## Cd3Zn3S2Te4 (space group Cm), +0.5% biaxial strain in the (001) plane
LC-ωPBE results
calculated Eg (direct): 5.922 eV

## tetragonal Mg2CuAgSb2 (space group P-4m2, #115)
r²SCAN results
bulk modulus B: 71 GPa

## AgCd2AlSe4 (space group I-4), at 2 GPa
PET-OMat-S+D3(BJ) (machine-learned potential) results
V/N: 26 Å³/atom

## tetragonal ZnMg2 (space group I4/mcm, #140)
GGA-PBEsol results
ρ: 3.265 g/cm3
nearest-neighbor distance averaged over all atoms: 2.753 Å
cell parameter a: 6.628 Å
lattice parameter c: 5.279 Å
mean distance between the magnesium site and the 15 closest atoms: 3.212 Å

## orthorhombic V5Ru (space group Cmmm, #65), under biaxial strain of +0.75% in the (100) plane
HISS+SOC results
DOS near EF (about ±0.2 eV): 0.592 states/eV per atom
E_strain: 1.239 meV/atom
average in-plane normal stress (+ tensile, − compressive): 1.942 GPa

## monoclinic CdMg2S2O (space group Cm, #8)
HSE results
remark: doubtful: it includes the strain energy of another functional's geometry
energy relative to the composition-weighted average of CdMg2O3 and CdMg2S3 in their P3m1 forms: 68.75 meV/atom

## HgInPTe (space group R3m), +1.5% biaxial strain in the (10-10) plane
PET-MAD-S 1.6 (machine-learned potential) results
minimum optical phonon frequency ω_min at the Γ point (imaginary modes negative): 33.96 cm⁻¹

## tetragonal CaAgSi3 (space group I4mm, #107)
DFT-LDA results
DOS near EF (about ±0.2 eV): 0.223 states/eV per atom

## MgCdSe2 (space group Cm)
r²SCAN results
transverse sound velocity vt of the polycrystalline aggregate: 1.900 km/s
ΘD (elastic): 210.9 K

## tetragonal Nb2Al (space group I4/mmm, #139)
DFT-LDA results
V/N: 17 Å³/atom

## rhombohedral NaBiSn2O6 (space group R3, #146)
MGGAC results
calculated Eg (direct): 3.852 eV

## Pb2TiNbO6 (space group P4/mmm), +2% biaxial strain in the (001) plane
HSE results
DOS near EF (about ±0.2 eV): 0.216 states/eV per atom
E_strain: 11.25 meV/atom
average in-plane normal stress (+ tensile, − compressive): 6.901 GPa

## Ba2Al2O5 (space group I-42m)
r²SCAN results
V/N: 14 Å³/atom

## Cs2PbBr3I (space group I4mm)
PET-OMAD-S (machine-learned potential) results
formation energy per atom: -1.5 eV/atom

## monoclinic Sr2Ca2Mg2SbAsP2 (space group Cm, #8)
HISS results
hole eff. mass (directional harmonic avg.): 0.341 m0
energy relative to the composition-weighted average of Sr2Ca2Mg2AsP3 and Sr2Ca2Mg2Sb3As in their Cm forms: 14.49 meV/atom

## trigonal Mg5ZnS2Te4 (space group P3m1, #156)
GGA-PBEsol results
remark: without LO-TO splitting
highest-frequency Γ mode without LO–TO splitting: 367 cm⁻¹

## tetragonal LaHgSi (space group I4_1md, #109)
GGA-PBEsol results
bulk modulus B: 84 GPa

## rhombohedral In2Al2AsSb3 (space group R3m, #160)
GAM results
V/N: 33 Å³/atom

## orthorhombic EuPd2Pt2Ag (space group Imm2, #44)
SevenNet-0 (machine-learned potential) results
formation energy per atom: -0.5 eV/atom

## rhombohedral GaAlB2N4 (space group R3m, #160), at a pressure of 9 GPa
PET-OMAD-S (machine-learned potential) results
lattice thermal conductivity (κxx + κyy + κzz)/3 at 300 K: 60.03 W/mK
κL perpendicular to c at 300 K: 76.83 W/mK
mean phonon thermal conductivity κph at 300 K, excluding phonon-isotope scattering: 63.72 W/mK

## Ag2ZnSiO4 (space group Pc)
SG4 results
V/N: 13 Å³/atom
experimental value: volume = 12.98 Å³/atom (diffraction)

## In3AsS3 (space group Cm), +4.5% uniaxial strain along [001]
HSE results
calculated bandgap: 0.9 eV

## MgGa2O4 (space group Cmcm), on the lattice of MgAl2O4
TASK results
calculated bandgap: 5.8 eV

## monoclinic Pb5Se3Te2 (space group C2/m, #12)
HISS+SOC results
calculated Eg (direct): 0.302 eV

## wurtzite CdTe (space group P63mc)
Stillinger-Weber (force field) results
remark: without LO-TO splitting
highest-frequency Γ mode without LO–TO splitting: 170 cm⁻¹
experimental value: CdTe (F-43m): highest zone-centre phonon = 141 cm⁻¹ (Raman scattering)

## orthorhombic TaNbCo (space group Fmmm, #69)
GGA-PBEsol results
remark: without LO-TO splitting
highest-frequency Γ mode without LO–TO splitting: 327 cm⁻¹

## tetragonal Pt4Ag (space group I4/m, #87)
r²SCAN results
ρ: 18.90 g/cm3
nearest-neighbor distance averaged over all atoms: 2.753 Å
cell parameter a: 6.380 Å
lattice parameter c: 3.834 Å
mean distance between the silver site and the 12 closest atoms: 2.811 Å

## YSF (space group P63mc)
GGA-PBEsol results
static dielectric constant: 12

## HfPdTe4 (space group P-3m1)
PET-OMat-S (machine-learned potential) results
minimum optical phonon frequency ω_min at the Γ point (imaginary modes negative): 16.76 cm⁻¹

## rhombohedral Ag2AlIn (space group R3m, #160)
GGA-PBEsol results
ΘD (elastic): 210.0 K

## tetragonal CaAu2GaAl (space group I-4m2, #119)
r²SCAN results
DOS near EF (about ±0.2 eV): 0.443 states/eV per atom
polarization-averaged intraband plasma energy: 6.398 eV
ωp (basal plane): 6.784 eV
unscreened plasma frequency along c: 5.545 eV
direction-averaged ρλ: 10.22 10⁻¹⁶ Ω m²
ρλ figure of merit for basal-plane transport: 9.056 10⁻¹⁶ Ω m²

## t-LaVO4
GGA-PBEsol results
lattice thermal conductivity (κxx + κyy + κzz)/3 at 300 K: 7.699 W/mK
κL perpendicular to c at 300 K: 6.813 W/mK
lattice thermal conductivity in the c direction at 300 K: 9.471 W/mK
mean phonon thermal conductivity κph at 300 K, excluding phonon-isotope scattering: 7.705 W/mK